DFT results

Cs2 K1 Rb1 S2 (space group P-4m2, No. 115); r2SCAN; cell volume per atom 41.3 Å³ per atom
platinum digermanide (PtGe2) (space group Pnnm, No. 58); optPBE-vdW; cell volume per atom 18.6 Å³ per atom; vs experiment: volume 17.39 Å³/atom (diffraction)